DFT results

Compound & Space group & Theory & Result & experimental value \\
\hline
Ti$_{3}$ZnN & Pm$\bar{3}$m & PBEsol & rigidity modulus 102 GPa; Young's modulus E 256 GPa & - \\
TlGdTi$_{2}$O$_{6}$ & Pmc2$_{1}$ & r2SCAN & B$_{0}$ 136 GPa & - \\
ZnInPS & R3m & HSE06 & calculated minimum direct band gap 1.72 eV & - \\
rock-salt YTe(100) slab & - & LDA & work function Φ 3.37 eV & - \\
Ag$_{5}$TlSe & P4/nmm & r²SCAN+rVV10 & magnetic moment per atom 0.00 μB per atom & - \\
Ti$_{3}$Ag$_{3}$C$_{2}$ & R$\bar{3}$m & r2SCAN & ΔH$_{f}$ -0.55 eV/atom & - \\
Tl2CuO4 & I41/a & r²SCAN+U & magnetic moment per atom 0.00 μB per atom & - \\
Sr2YbNb4O8Te & P21/m & PBEsol & ΔH$_{f}$ -2.60 eV/atom & - \\
ordered Mg$_{0.5}$Cd$_{0.5}$O & R$\bar{3}$m & r²SCANh & magnetic moment per atom 0.00 μB per atom & - \\
BeGa$_{2}$O$_{4}$ & Pnma & r2SCAN & B$_{0}$ 198 GPa & - \\
1T-TaS$_{2}$ & - & vdW-DF3-opt2 & volume per atom 19.0 A^3/atom & TaS2 (Fmm2): volume 35.06 Å³/atom (diffraction) \\
CuGaGe$_{2}$P$_{4}$ & I$\bar{4}$ & HSE06 & calculated minimum direct band gap 1.63 eV & - \\
MgAl$_{4}$Ti$_{5}$N$_{10}$ & P3m1 & isotropic Eliashberg theory in PBEsol & superconducting transition temperature from isotropic Eliashberg theory 14.3 K & - \\
LiHfFeAs & F$\bar{4}$3m & HSE06 & calculated minimum direct band gap 2.56 eV & - \\
InSe$_{2}$ & C2/m & G0W0@r²SCAN & fast impact-ionisation onset E$_{onset}$ (electrons, G0W0) 4.6 eV; one-shot GW band gap adopted for the impact-ionization rate calculation 1.02 eV; fast impact ionisation onset E$_{onset}$ for holes (G₀W₀) 3.1 eV; electron lifetime τ(E$_{c}$ + 15 eV) from G_0W_0 0.58 fs & - \\
ordered Sn$_{0.5}$Ge$_{0.5}$Se$_{0.25}$S$_{0.75}$ & Pm & r2SCAN & mean intralayer effective mass of holes with the r²SCAN functional 0.30 m₀ & - \\